## orthorhombic tungsten boride W₂B₃ [Imm2, No. 44], +0.5% biaxial strain in the (100) plane
GGA-PBEsol results
average volume per atom: 9.7 Å^3/atom

## Pb2NbO4 [I4/mmm]
HSE results
average volume per atom: 15.0 Å^3/atom

## L12 Fe3Ga [Pm-3m], spins parallel
r²SCAN results
average volume per atom: 12.1 Å^3/atom
experimental value: Fe3Ga (Pm-3m): volume 12.45 Å³/atom (diffraction)

## orthorhombic In₃Sn₅ intermetallic [Pmmm, No. 47]
GGA-PBEsol results
average volume per atom: 26.2 Å^3/atom

## triclinic lanthanum yttrium scandium oxide LaY₅Sc₂O₁₂ [P1, No. 1], at 6 GPa
PET-MAD-S 1.6+D3(BJ) (machine-learned potential) results
average volume per atom: 13.8 Å^3/atom

## monoclinic Ru₇Ga₃ intermetallic [C2/m, No. 12]
GGA-PBEsol results
average volume per atom: 13.6 Å^3/atom

## Ti5Pt4NiGe5 [R3m], at 6 GPa
r²SCAN results
average volume per atom: 16.5 Å^3/atom

## Fe5Sn2Si [Cmmm]
r²SCAN results
remark: not the ground state; doubtful: it relaxed to a cell whose proportions differ from the given one's by over 8%
average volume per atom: 14.2 Å^3/atom

## tetragonal Ti₄AgAl₅ intermetallic [P4/mmm, No. 123]
r²SCAN results
average volume per atom: 16.1 Å^3/atom

## hexagonal MoRuCo intermetallic [P6₃/mmc, No. 194], +0.75% uniaxial strain along [1-100]
MACE-MPA-0 (machine-learned potential) results
average volume per atom: 13.3 Å^3/atom

## tetragonal scandium iron aluminum carbide Sc₂FeAlC [P4/mmm, No. 123]
r²SCAN results
average volume per atom: 15.0 Å^3/atom

## Pb3Ge5 [R3m]
GGA-PBEsol results
average volume per atom: 27.8 Å^3/atom

## tetragonal beryllium tin lead arsenide Be₂SnPbAs₄ [I4̄, No. 82]
PET-MAD-S 1.6 (machine-learned potential) results
average volume per atom: 22.8 Å^3/atom

## CrCoF6 [R-3]
GGA-PBEsol results
average volume per atom: 11.6 Å^3/atom

## tetragonal Zr₄MoGa₃ intermetallic [I4/mcm, No. 140], at 8 GPa
PET-OMat-S (machine-learned potential) results
average volume per atom: 17.9 Å^3/atom

## hexagonal barium lithium silicide BaLiSi [P6₃/mmc, No. 194]
GGA-PBEsol results
average volume per atom: 27.4 Å^3/atom

## monoclinic magnesium cadmium zinc oxide MgCdZn₂O₄ [Pm, No. 6]
MACE-MPA-0 (machine-learned potential) results
average volume per atom: 13.4 Å^3/atom

## hexagonal magnesium rhodium palladium germanide Mg₄RhPdGe₂ [P6̄m2, No. 187]
GGA-PBEsol results
average volume per atom: 17.3 Å^3/atom

## tetragonal strontium hafnium oxide Sr₄Hf₃O₁₀ [I4/mmm, No. 139], at 10 GPa
r²SCAN results
average volume per atom: 13.6 Å^3/atom

## VWMoMn [P42/mmc]
SevenNet-l3i5 (machine-learned potential) results
average volume per atom: 13.9 Å^3/atom

## Kr [Fm-3m]
r2SCAN+D3(BJ) results
average volume per atom: 44.7 Å^3/atom

## tetragonal copper manganese chloride Cu₂MnCl₄ [I4̄, No. 82]
HSE results
average volume per atom: 23.5 Å^3/atom

## rhombohedral Ca₄SSe₃ [R3̄m, No. 166]
MS-PBEl results
average volume per atom: 26.3 Å^3/atom

## rhombohedral bismuth indium fluoride BiInF₆ [R3̄, No. 148]
GAM results
remark: doubtful: it relaxed to a cell whose proportions differ from the given one's by over 8%
average volume per atom: 18.9 Å^3/atom